Computed values

LDA run on AgCu2Al (space group No. 166), at p = 4.5 GPa finished: volume = 13 Å³/atom
rigid-ion Morse (force field) run on BaCaTi2O6 (space group No. 44), under uniaxial strain of -3% in the [100] direction (remark: doubtful) finished: volume = 12 Å³/atom
GGA-PBEsol run on MnGa4 (space group No. 229), (001)-plane biaxial strain: +2.4% finished: volume = 18 Å³/atom
non-SCC DFTB (tight binding) run on beta-cristobalite SiO2 (space group No. 122) finished: volume = 14 Å³/atom; vs observed: SiO2 (P3121): volume = 12.56 Å³/atom (diffraction)
PBE+D3(BJ) run on ReSTe (space group No. 187) finished: volume = 20 Å³/atom; vs observed: ReSTe (F-43m): volume = 21.11 Å³/atom (296 K, diffraction)
PET-OMAD-S (machine-learned potential) run on Sn2SiGeSe8 (space group No. 2), at p = 1 GPa finished: volume = 24 Å³/atom
PET-OMat-S (machine-learned potential) run on ordered Cd0.75Zn0.25Se (space group No. 166) finished: volume = 23 Å³/atom
PET-OMAD-S (machine-learned potential) run on GaScO3 (space group No. 161), under uniaxial strain of -0.8% in the [11-20] direction finished: volume = 11 Å³/atom
SevenNet-0 (machine-learned potential) run on Pb3GeSe4 (space group No. 123) finished: volume = 29 Å³/atom
r²SCAN run on alpha-Zr (space group P63/mmc) finished: volume = 24 Å³/atom; vs observed: volume = 23.28 Å³/atom (diffraction)
GGA-PBE run on SiSb (space group No. 225) finished: volume = 23 Å³/atom
MACE-MPA-0 (machine-learned potential) run on MgNb2O6 (space group Cmmm) finished: volume = 12 Å³/atom; vs observed: MgNb2O6 (Pbcn): volume = 11.31 Å³/atom (diffraction)
r²SCAN run on TiNb2TaC4 (space group No. 10), (010)-plane biaxial strain: +1.6% finished: volume = 11 Å³/atom
PW91 run on KLaHf2O6 (space group No. 38) finished: volume = 14 Å³/atom
SevenNet-0 (machine-learned potential) run on Y3In2Al3N8 (space group No. 8), (001)-plane biaxial strain: -0.8% finished: volume = 12 Å³/atom
MACE-MPA-0 (machine-learned potential) run on half-Heusler IrMnSb (space group F-43m), +1.2% uniaxial strain along [001] finished: volume = 19 Å³/atom
GGA-PBE run on matlockite-type BaFCl, under uniaxial strain of +0.5% in the [110] direction finished: volume = 24 Å³/atom; vs observed: unstrained BaFCl (P4/nmm): volume = 23.25 Å³/atom (diffraction)
GFN1-xTB (tight binding) run on TiO2(B) (space group No. 12), under uniaxial strain of -3% in the [010] direction finished: volume = 10 Å³/atom; vs observed: unstrained TiO2 (P42/mnm): volume = 10.38 Å³/atom (diffraction)
r²SCAN run on LaCu3Pt2 (space group No. 191), under uniaxial strain of -0.8% in the [1-100] direction finished: volume = 17 Å³/atom
MACE-MPA-0 (machine-learned potential) run on Si8C5Ge3 (space group No. 6), at p = 10 GPa finished: volume = 13 Å³/atom
GGA-PBEsol run on Ga3AsSb2 (space group I-4m2) finished: volume = 27 Å³/atom
GGA-PBEsol run on Cu3Te2 (space group No. 99), (001)-plane biaxial strain: +3% finished: volume = 19 Å³/atom
r²SCAN+D4 run on AsSbSe3 (space group Pnma) finished: volume = 27 Å³/atom
GGA-PBE run on ordered PbS0.5Se0.5 (space group No. 166) finished: volume = 28 Å³/atom
PET-OMat-S (machine-learned potential) run on Ca2Cu (space group No. 62) finished: volume = 30 Å³/atom
LDA run on Cd6ZnS7 (space group No. 119), (110)-plane biaxial strain: -2% finished: volume = 23 Å³/atom
LDA run on CsGeI3 (space group Pnma) finished: volume = 38 Å³/atom; vs observed: CsGeI3 (R3m): volume = 42.79 Å³/atom (293 K, diffraction)
GGA-PBE run on PbHg2ZnTe4 (space group No. 25), (001)-plane biaxial strain: +0.5% finished: volume = 38 Å³/atom
EAM (force field) run on Ag2Cu3Al3 (space group No. 12), at p = 4 GPa finished: volume = 15 Å³/atom
GGA-PBEsol run on wurtzite InN, under uniaxial strain of +0.75% in the [1-100] direction finished: volume = 15 Å³/atom; vs observed: unstrained InN (P63mc): volume = 15.39 Å³/atom (diffraction)
GGA-PBE run on MoW2N3 (space group No. 139), at p = 2 GPa finished: volume = 10 Å³/atom
MACE-MPA-0+D3(BJ) (machine-learned potential) run on La2GeBr2 (space group No. 166) finished: volume = 34 Å³/atom